When CoCu in P4/mmm (1/1 superlattice) is calculated with PET-OMat-S (machine-learned potential), the bulk modulus is 171 GPa.
When Sc2AlGaN4 in P3m1 (1/1 superlattice) is calculated with PET-OMAD-S (machine-learned potential), the energy of formation is -1.34 eV/atom.
We ran RPBE+D3 on AgAu in P4/mmm (1 + 1 superlattice) and found that its calculated band gap is 0.00 eV.
We ran PW91 on YAuZn in I4mm (remark: doubtful) and found that its density of states within about 0.4 eV of the Fermi level is 0.466 states/eV per atom.
When a 2D sheet of NiClBr (parallel bilayer, Cl-on-Ni stacking) is calculated with DFT (LDA), the largest spin moment on one atom is 1.334 μB.
When MoWGe2Si2 in Cmmm (1/1 superlattice) is calculated with rSCAN, the density of states within about 0.4 eV of the Fermi level is 0.156 states/eV per atom.
We ran DFT (LDA) on a 2D sheet of MgSiS3 (remark: doubtful: it includes the strain energy of another functional's geometry) and found that its energy of formation is -0.72 eV/atom.
We ran DFT-PBE on rocksalt AgCl and found that its mean electron mass is 0.28 m_e. In experiments on it, the electron mass is 0.302 m_e.